First-principles data

With MACE-MPA-0 (machine-learned potential), we obtain for trigonal ZrCrN$_{2}$ (P$\bar{3}$m1, #164) (remark: not the ground state) a minimum optical phonon frequency ω$_{min}$ at the Γ point (imaginary modes negative) of 114.8 cm⁻¹.

With PET-OMat-S (machine-learned potential), we obtain for rhombohedral Ru$_{4}$GeSi$_{3}$ (R3, #146) a polycrystalline shear modulus in the Voigt-Reuss-Hill approximation of 82.46 GPa, an E$_{Hill}$ of 215.7 GPa, a C$_{11}$ of 319.4 GPa, a C$_{12}$ of 133.3 GPa, a C$_{13}$ of 110.3 GPa and a C$_{33}$ of 335.2 GPa.

Calculations on rhombohedral PtCuOSe (R3m, #160) ((10$\bar{1}$0) biaxial strain, ε = -0.5%) with PET-OMAD-S (machine-learned potential) yield an average volume per atom of 13.9 Å^3/atom.

With GFN1-xTB (tight binding), we obtain for monoclinic SnGe$_{7}$Si$_{4}$ (Cm, #8) (remark: without LO-TO splitting) a highest-frequency Γ mode without LO–TO splitting of 423 cm⁻¹.

With DFT-PBEsol, we obtain for orthorhombic TiRu$_{3}$Al$_{6}$ (Amm2, #38) ((010) biaxial strain, ε = +2%) a D(E) averaged from about 0.2 eV below to about 0.2 eV above E$_{F}$ of 0.436 states/eV per atom, a strain-induced change in total energy of 10.41 meV atom⁻¹ and an average in-plane stress (σ$_{xx}$ + σ$_{yy}$)/2 (tensile > 0) of 5.636 GPa.

With hybrid DFT (HSE06), we obtain for monoclinic Se$_{5}$Te (C2, #5) a calculated minimum direct energy gap of 0.935 eV.

With rVV10, we obtain for trigonal PtS$_{2}$ (platinum(IV) sulfide) (P$\bar{3}$m1, #164) (+2% biaxial strain parallel to (0001), zero out-of-plane strain) a calculated band gap of 0.31 eV. As measured, unstrained PtS2 (P-3m1) has a band gap of 0.95 eV (layer-type structure).

With PET-OMat-S (machine-learned potential), we obtain for a sheet of CoCl2 (remark: without LO-TO splitting) a highest-frequency Γ mode without LO–TO splitting of 247 cm⁻¹.

With PET-OMat-S+D3(BJ) (machine-learned potential), we obtain for HgSnS3 (R-3) a formation energy from the elements of -0.39 eV/atom.

Calculations on monoclinic BaPdZnAs$_{2}$ (C2/m, #12) ((001) biaxial strain, ε = +0.8%) with PW91 yield a D(E) averaged from about 0.2 eV below to about 0.2 eV above E$_{F}$ of 0.468 states/eV per atom.

Calculations on monoclinic MgSnGe$_{2}$N$_{4}$ (Cm, #8) with DFT (LDA) (remark: doubtful: it includes the strain energy of another functional's geometry) yield a formation energy from the elements of -0.43 eV/atom.

Calculations on orthorhombic CsPbCl$_{3}$ (cesium lead trichloride) (Amm2, #38) with DFT-PBE (remark: doubtful: it includes the strain energy of another functional's geometry) yield an E − E(Pm$\bar{3}$m) of -7.92 meV atom⁻¹.

With DFT-PBEsol, we obtain for trigonal Zr$_{2}$MoN$_{3}$ (P$\bar{3}$m1, #164) ((0001) biaxial strain, ε = -1%) an average volume per atom of 11.0 Å^3/atom.

With WC, we obtain for an atomically thin sheet of SnReS$_{4}$ (remark: doubtful) a D(E) averaged from about 0.2 eV below to about 0.2 eV above E$_{F}$ of 0.171 states/eV per atom.

With PET-MAD-S 1.6+D3(BJ) (machine-learned potential), we obtain for orthorhombic CuBiSeCl$_{2}$ (Cmcm, #63) ((001) biaxial strain, ε = +1.6%) an average volume per atom of 22.9 Å^3/atom.

Calculations on tetragonal Pb$_{2}$TiTaO$_{6}$ (P4/mmm, #123) (+1.6% [110] uniaxial strain) with SCAN yield a D(E) averaged from about 0.2 eV below to about 0.2 eV above E$_{F}$ of 0.275 states/eV per atom and an electron spin polarization in an energy window around E$_{F}$ of 51.31 %.

With DFT-PBEsol, we obtain for orthorhombic Si$_{7}$C (Amm2, #38) (-3.6% biaxial strain parallel to (001), zero out-of-plane strain) a D(E) averaged from about 0.2 eV below to about 0.2 eV above E$_{F}$ of 0.110 states/eV per atom.

Calculations on tetragonal hafnia ((100) biaxial strain, ε = -2.4%) with DFT-PBEsol yield a strain-induced change in total energy of 13.93 meV atom⁻¹ and an average in-plane stress (σ$_{xx}$ + σ$_{yy}$)/2 (tensile > 0) of -8.707 GPa.

With rev-vdW-DF2, we obtain for Al2B2N3As (Pmm2) (at 8 GPa) (remark: doubtful: the gap is so narrow that the bands may be inverted) a conduction-band effective mass of 0.13 m0.

Calculations on an atomically thin sheet of SnO (stannous oxide) (under an in-plane biaxial strain of +1%) with DFT-PBEsol yield an ionization potential (IP) of 5.48 eV.

Calculations on 2H-CuGaO2 (P63/mmc) (+1.6% biaxial strain in the (0001) plane) with DFT (LDA) yield an average volume per atom of 11.0 Å^3/atom. As measured, unstrained CuGaO2 (R-3m) has a volume of 11.32 Å³/atom (diffraction).

Calculations on LuScO3 (R3m) with DFT-PBEsol yield a minimum optical phonon frequency ω$_{min}$ at the Γ point (imaginary modes negative) of 120.9 cm⁻¹, a mean clamped-ion dielectric constant of 4.313, an isotropically averaged refractive index n(λ → ∞) of 2.077 and an optical birefringence (extraordinary minus ordinary) of -0.005.

Calculations on tetragonal AlPO$_{4}$ (aluminium phosphate) (I$\bar{4}$, #82) (uniaxial [110] strain of +2.4%, laterally clamped) with AM05 yield a strain-induced change in total energy of 1.054 meV atom⁻¹ and a uniaxial stress (tension positive) of 0.924 GPa.

With LAK, we obtain for orthorhombic TiTaO$_{4}$ (Cmmm, #65) a D(E) averaged from about 0.2 eV below to about 0.2 eV above E$_{F}$ of 0.431 states/eV per atom, an electron spin polarization in an energy window around E$_{F}$ of 76.86 % and a maximum local spin moment of 0.526 μ_B.